## CaV4O9 [P4/n]
r2SCAN+U+rVV10 results
volume: 12.0 Å3/atom
experiment: volume = 12.42 Å³/atom (diffraction)

## magnesium vanadium nitride (Mg2VN3) [No. 36]
r2SCANh results
volume: 11.9 Å3/atom

## iron cobalt boride (FeCoB2) [No. 31]
r2SCAN meta-GGA results
density: 7.23 g/cm3
decomposition energy (negative if stable): 34 meV/atom
energy of cohesion: 5.69 eV atom⁻¹
electronic DOS g(E_F): 0.46 per eV per atom

## barium tin ruthenium oxide (Ba3SnRuO7) [No. 107]
r2SCAN meta-GGA results
ΔE_f: -2.36 eV atom⁻¹